We ran HSE06 on Sr2AuAs [Fm-3m] and found that its computed least direct gap is 1.08 eV.
We ran r2SCAN+rVV10 on Hg5As2I4 [Cc] and found that its computed least direct gap is 1.08 eV.
We ran HSE06 on Ba3InS4Cl [I4/mcm] and found that its computed least direct gap is 3.98 eV.
When BaCaGe [Pnma] is calculated with HSE06, the computed least direct gap is 0.67 eV.
When Mg2AsI [P-3m1] is calculated with HSE06, the computed least direct gap is 2.93 eV.
As measured, UO3 (P21) has a band gap of 2.17 eV (experimental value quoted from Idriss). We ran HSE06 on UO3 (uranic oxide) [P-1] and found that its computed least direct gap is 3.79 eV.
When ZrW2O8 (P213) is measured, the band gap is 4.0 eV. When ZrW2O8 (zirconium tungstate) [P-3m1] is calculated with HSE06, the computed least direct gap is 5.09 eV.
We ran HSE06 on CaAl2As2 [R-3m] and found that its computed least direct gap is 1.66 eV.